According to PET-OMAD-S (machine-learned potential), monoclinic Sr$_{4}$CdInSnSi [Cm, No. 8] has a mean atomic volume of 32.3 A^3/atom.
According to BEEF-vdW, monoclinic VNi$_{4}$Al [C2/m, No. 12] has a mean atomic volume of 11.7 A^3/atom.
According to r²SCAN+D3(BJ), orthorhombic Ti$_{3}$Sn [Cmcm, No. 63] has a mean atomic volume of 17.4 A^3/atom.
At the rev-vdW-DF2 level, SnGeSSe [P21/m] shows a mean atomic volume of 24.2 A^3/atom.
According to rVV10, monoclinic TaWS$_{3}$Se [Cm, No. 8] has a mean atomic volume of 19.9 A^3/atom.
At the DFT-r2SCAN level, orthorhombic B$_{3}$AlNP$_{3}$ [Amm2, No. 38] shows a mean atomic volume of 11.8 A^3/atom.
According to DFT-PBEsol, Pb4SeS2 [C2/m] has a mean atomic volume of 27.1 A^3/atom.
At the DFT-PBEsol level, tetragonal TaCuZn$_{2}$ [P4/mmm, No. 123] shows a mean atomic volume of 13.9 A^3/atom.
At the PET-OMat-S (machine-learned potential) level, Rh2NiIn3 [P-3m1] shows a mean atomic volume of 16.6 A^3/atom.
At the MACE-MPA-0 (machine-learned potential) level, tetragonal Tl$_{2}$CdGeSe$_{4}$ [I$\bar{4}$2m, No. 121] shows a mean atomic volume of 29.1 A^3/atom.
According to DFT-PBEsol, rhombohedral Pb$_{3}$Sn$_{2}$STe$_{4}$ [R3m, No. 160] has a mean atomic volume of 30.8 A^3/atom.
At the DFT-PBEsol level, Cu2I3 [Cc] shows a mean atomic volume of 29.0 A^3/atom.
According to vdW-DF-cx, monoclinic Zn$_{2}$Ga$_{2}$N$_{2}$SO [Pm, No. 6] has a mean atomic volume of 13.7 A^3/atom.
According to DFT-PBEsol, L12 Ni$_{3}$Fe has a mean atomic volume of 10.6 A^3/atom. When it is measured, the volume is 11.14 Å³/atom (diffraction).
According to DFT-PBEsol, tetragonal MgAl$_{2}$GeN$_{4}$ [I$\bar{4}$2m, No. 121] has a mean atomic volume of 11.1 A^3/atom.
According to DFT-r2SCAN, monoclinic Cd$_{5}$SSe$_{4}$ [Cm, No. 8] has a mean atomic volume of 28.2 A^3/atom.
At the PET-OMAD-S (machine-learned potential) level, triclinic HfZr$_{4}$N [P$\bar{1}$, No. 2] shows a mean atomic volume of 19.2 A^3/atom.
According to SevenNet-0 (machine-learned potential), monoclinic Na$_{5}$RuO$_{4}$ [C2/m, No. 12] has a mean atomic volume of 14.9 A^3/atom.
At the DFT-r2SCAN level, orthorhombic LaY$_{2}$Ga$_{2}$ [Fmmm, No. 69] shows a mean atomic volume of 27.5 A^3/atom.
According to DFT-PBEsol, TaMn2Si [Fm-3m] has a mean atomic volume of 12.2 A^3/atom.
At the EAM (force field) level, orthorhombic FePt$_{6}$ [Immm, No. 71] shows a mean atomic volume of 14.4 A^3/atom.
According to r²SCAN+D3(BJ), Zr4I4Br3Cl [P1] has a mean atomic volume of 29.5 A^3/atom.
At the SG4 level, monoclinic Sc$_{3}$AsSe [P2$_{1}$/m, No. 11] shows a mean atomic volume of 21.1 A^3/atom.
At the SevenNet-0 (machine-learned potential) level, cubic Ta$_{3}$Zn$_{2}$N [P4$_{1}$32, No. 213] shows a mean atomic volume of 14.2 A^3/atom.
According to DFT-r2SCAN, tetragonal Y$_{4}$PtIn$_{3}$ [P4/mmm, No. 123] has a mean atomic volume of 25.3 A^3/atom.
At the PET-OMat-S (machine-learned potential) level, monoclinic Cu$_{2}$Ag$_{4}$Au$_{2}$Al [Cm, No. 8] shows a mean atomic volume of 16.2 A^3/atom.
According to DFT-PBEsol, bcc vanadium has a mean atomic volume of 12.9 A^3/atom. In the lab, it shows a volume of 13.86 Å³/atom (diffraction).
According to PET-OMAD-S (machine-learned potential), orthorhombic Ag$_{2}$Nb$_{2}$Se$_{5}$S [Amm2, No. 38] has a mean atomic volume of 19.9 A^3/atom.
At the PET-OMAD-S (machine-learned potential) level, orthorhombic TaMo$_{3}$ [Immm, No. 71] shows a mean atomic volume of 15.8 A^3/atom.
At the DFT-HSE06 level, triclinic AgLiCdSiSe$_{3}$S [P1, No. 1] shows a mean atomic volume of 23.9 A^3/atom.
According to r²SCAN+SOC, tetragonal TiTaWAl [P4mm, No. 99] has a mean atomic volume of 16.4 A^3/atom.
At the DFT-PBEsol level, orthorhombic BaSrPt$_{2}$Pb$_{6}$ [Amm2, No. 38] shows a mean atomic volume of 29.0 A^3/atom.